Crystal & Space group & Case & Method & Remark & Result & measured \\
\hline
Ti4CN3 & C2/m & +1.6% uniaxial strain along [100], other dimensions held & PBEsol & - & density of states within about 0.2 eV of the Fermi level 0.361 states/eV per atom; energy relative to the unstrained cell 3.916 meV/atom; uniaxial stress, positive in tension 8.438 GPa & - \\
AgGaSSe & - & ultrathin sheet & r2SCAN+D3(BJ) & - & density of states within about 0.2 eV of the Fermi level 0.651 states/eV per atom & - \\
Fe₂AlB₂ (iron aluminum boride) & Cmmm & biaxially strained by +1.6% in the (001) plane & PBE & - & density of states within about 0.2 eV of the Fermi level 0.432 states/eV per atom; spin polarisation near the Fermi level -11.52 %; largest spin moment on one atom 1.317 μB; energy relative to the unstrained cell 6.348 meV/atom; mean in-plane stress, positive in tension 6.670 GPa & unstrained Fe2AlB2 (orthorhombic Fe2AlB2 type, Cmmm): ordered moment = 1.4 μB (for Fe, neutron powder diffraction) \\
bcc indium metal & - & relaxed from bcc & PBEsol & - & density of states within about 0.2 eV of the Fermi level 0.454 states/eV per atom; mean Fermi velocity 15.36 10⁵ m/s; elastic constant C11 42.16 GPa; elastic constant C12 44.98 GPa; elastic constant C44 12.10 GPa & - \\
inverse Heusler Mn₂CoSi & - & - & WC & - & density of states within about 0.2 eV of the Fermi level 0.768 states/eV per atom; mean Fermi velocity 1.345 10⁵ m/s; spin polarisation near the Fermi level 99.17 %; largest spin moment on one atom 2.525 μB & - \\
ordered In₀.₅Ga₀.₅ & C2/m & - & rSCAN & - & density of states within about 0.2 eV of the Fermi level 0.372 states/eV per atom; mean Fermi velocity 14.47 10⁵ m/s & - \\
CuSbF₄ & Cmmm & at 6 GPa & LDA & doubtful & density of states within about 0.2 eV of the Fermi level 0.509 states/eV per atom & - \\
VMoS₂Se₂ & P6̄m2 & at 3 GPa & LDA & - & density of states within about 0.2 eV of the Fermi level 0.540 states/eV per atom; largest spin moment on one atom 0.000 μB; spin polarisation near the Fermi level -6.34 % & - \\
ordered Hf₀.₅Zr₀.₅N & C2/m & +2.4% biaxial strain in (010), no Poisson relaxation & PBEsol & - & density of states within about 0.2 eV of the Fermi level 0.324 states/eV per atom; energy relative to the unstrained cell 25.48 meV/atom; mean in-plane stress, positive in tension 14.14 GPa & - \\
ordered Ti₀.₆Zr₀.₄N & R3̄m & - & revPBE & - & density of states within about 0.2 eV of the Fermi level 0.380 states/eV per atom & - \\
V₂WC₃ (vanadium tungsten carbide) & I4/mmm & constrained to the Ta₂WC₃ lattice & PBE & - & density of states within about 0.2 eV of the Fermi level 0.637 states/eV per atom & - \\
Cd₃BiNAs₂ & P6̄m2 & at 4.5 GPa & PW91 & - & density of states within about 0.2 eV of the Fermi level 0.212 states/eV per atom & - \\
molybdenum monoarsenide & I4₁md & biaxially strained by -1% in the (001) plane & r2SCAN+rVV10 & - & density of states within about 0.2 eV of the Fermi level 0.659 states/eV per atom; mean Fermi velocity 3.525 10⁵ m/s & - \\
MnFeAlAs (manganese iron aluminum arsenide) & P2₁ & - & LAK & - & density of states within about 0.2 eV of the Fermi level 0.458 states/eV per atom; spin polarisation near the Fermi level -7.54 %; largest spin moment on one atom 2.854 μB & - \\
PtSn4-type IrSn₄ & - & - & LAK & doubtful & density of states within about 0.2 eV of the Fermi level 0.395 states/eV per atom & - \\
Bi₂SbTe₃ & P3̄m1 & biaxially strained by -1.6% in the (0001) plane & r2SCAN & - & density of states within about 0.2 eV of the Fermi level 0.691 states/eV per atom; energy relative to the unstrained cell 1.205 meV/atom; mean in-plane stress, positive in tension -0.081 GPa & - \\